Task: estimate the DFT-PBEsol result for ZrPdSi₂ (No. 31).
Answer: atomic volume 15.4 Å3/atom

Task: estimate the r²SCAN+rVV10 result for ordered In₀.₅Al₀.₅P (No. 115) (+1% [001] uniaxial strain).
Answer: atomic volume 22.8 Å3/atom

Q: What does PET-OMat-S (machine-learned potential) give for WTiO4 (Cmmm) (+1.2% uniaxial strain along [001]) (remark: doubtful: it relaxed to a cell whose proportions differ from the given one's by over 8%)?
A: The atomic volume is 11.6 Å3/atom.

Q: What does DFT-PBEsol give for CdFeO₂ (No. 123)?
A: The atomic volume is 11.5 Å3/atom.

Experimentally, unstrained SiC (P63mc) has a volume of 10.34 Å³/atom (diffraction).
Task: estimate the CHGNet 0.3.0 (machine-learned potential) result for wurtzite silicon carbide ((0001) plane strained biaxially by +0.75%).
Answer: atomic volume 10.6 Å3/atom

Task: estimate the DFT (r2SCAN) result for MgAl₂SnO₆ (No. 155) (under 8 GPa pressure).
Answer: atomic volume 9.2 Å3/atom

Task: estimate the DFT-PBEsol result for K2W3O9 (P-3m1) (-1% uniaxial strain along [11-20]).
Answer: atomic volume 12.5 Å3/atom

Task: estimate the PET-MAD-S 1.6 (machine-learned potential) result for Au₃InPd₄ (No. 164).
Answer: atomic volume 19.4 Å3/atom

Task: estimate the PBE+D4 result for Li₃Mg (No. 225).
Answer: atomic volume 20.4 Å3/atom

In the lab, TiBO3 (R-3c) shows a volume of 9.42 Å³/atom (diffraction).
Q: What does AM05 give for calcite-type titanium borate?
A: The atomic volume is 9.2 Å3/atom.

Q: What does DFT-PBEsol give for TiW (No. 59)?
A: The atomic volume is 16.0 Å3/atom.

In experiments on AlSb (F-43m), the volume is 28.86 Å³/atom (diffraction).
Task: estimate the PET-OMat-S (machine-learned potential) result for rocksalt aluminum antimonide.
Answer: atomic volume 23.7 Å3/atom

Q: What does DFT-PBEsol give for cubic gallium antimonide?
A: The atomic volume is 28.5 Å3/atom.

Task: estimate the PET-OMat-S (machine-learned potential) result for ZnB4Ge (Pmmm) (at 3 GPa).
Answer: atomic volume 9.6 Å3/atom

Task: estimate the DFT-PBEsol result for Zr₄InAlN₂ (No. 187).
Answer: atomic volume 16.6 Å3/atom

Q: What does PBE+D3(BJ) give for ordered MoS₀.₂₅Se₁.₇₅ (No. 8) (under 2 GPa pressure)?
A: The atomic volume is 18.8 Å3/atom.